With r²SCAN, we obtain for Pd2HfGa in Fm-3m a net moment of 0.00 μB per atom.

With revTPSS, we obtain for hcp Co in P63/mmc a net moment of 1.62 μB per atom. In experiments on it, the saturation moment per atom is 1.72 μB (extrapolated to 0 K).

Calculations on Fe2GeO4 in Fd-3m with RPBE yield a net moment of 1.14 μB per atom.

Calculations on cubic Laves phase Cr2Nb with BEEF-vdW yield a net moment of 0.00 μB per atom.

Calculations on cubic InHfPd2 in Fm-3m with PBE0 yield a net moment of 0.00 μB per atom.

With OFR2, we obtain for Lu in P63/mmc a net moment of 0.00 μB per atom.

Calculations on MgNi3C in Pm-3m with PBE+D3 yield a net moment of 0.00 μB per atom.

With vdW-DF3-opt2, we obtain for Gd3Ga5O12 in Ia-3d (remark: in its own antiferromagnetic order) a net moment of 0.00 μB per atom.

With B3LYP, we obtain for cubic MnTlCl3 (remark: in its own antiferromagnetic order) a net moment of 0.00 μB per atom.

With PBE+D3, we obtain for orthorhombic CrOCl in Pmmn (remark: in its own antiferromagnetic order) a net moment of 0.00 μB per atom.

With optB88-vdW, we obtain for half-Heusler SnCoTi a net moment of 0.26 μB per atom. Measurements on SnCoTi (F-43m) find a saturation moment per atom of 0.119 μB (C1_b half-Heusler).

With rev-vdW-DF2, we obtain for spinel Cr2CdS4 a net moment of 0.86 μB per atom. In experiments on it, the saturation moment per atom is 0.8571 μB.